Computed values

- NbAlO4 (P-4m2), at a pressure of 6 GPa: optB88-vdW cell volume per atom 9.7 A^3/atom
- Co2Hf (Fd-3m): r2SCAN (remark: doubtful) cell volume per atom 13.6 A^3/atom [experiment: volume = 13.68 Å³/atom (diffraction)]
- rock-salt AgCl, uniaxial [110] strain of -1.5%: MACE-MPA-0+D3(BJ) (machine-learned potential) cell volume per atom 21.1 A^3/atom [experiment: unstrained AgCl (Fm-3m): volume = 21.33 Å³/atom (diffraction)]
- B20 CoSi: SCAN cell volume per atom 10.4 A^3/atom
- Mg3SeTe2 (Imm2): TPSS cell volume per atom 31.6 A^3/atom
- ordered Sn0.25Si0.25Ge0.5 (P3m1), biaxially strained by -1.5% in the (0001) plane: PET-OMat-S (machine-learned potential) cell volume per atom 25.2 A^3/atom
- AgW3 (P2/m), at a pressure of 7.5 GPa: MACE-MPA-0 (machine-learned potential) cell volume per atom 15.6 A^3/atom
- Rh2LiAs (Fm-3m), at a pressure of 12 GPa: PBEsol cell volume per atom 11.9 A^3/atom
- ordered InP0.8As0.2 (R3m): PET-MAD-S 1.6+D3(BJ) (machine-learned potential) cell volume per atom 25.9 A^3/atom
- BiNa2SbO6 (R3), biaxially strained by +1% in the (0001) plane: MACE-MPA-0 (machine-learned potential) cell volume per atom 14.4 A^3/atom
- TiO (Pm-3m): PBE cell volume per atom 11.3 A^3/atom [experiment: TiO (Fm-3m): volume = 9.11 Å³/atom (diffraction)]
- Rh3Ir3HfAs4 (Amm2), biaxially strained by -2% in the (100) plane: PBE cell volume per atom 15.7 A^3/atom
- AgSrSF (P4/nmm), uniaxial [001] strain of -2.4%: PBEsol+D3(BJ) cell volume per atom 17.3 A^3/atom
- Ni2Ru3 (Immm): PBE cell volume per atom 12.8 A^3/atom
- Li6O2ClBr (P4/mmm), +1.2% uniaxial strain along [001]: PBEsol+D3(BJ) cell volume per atom 11.5 A^3/atom
- ordered W0.5Mo0.5O3 (Imma), biaxially strained by +0.5% in the (100) plane: PBEsol cell volume per atom 14.1 A^3/atom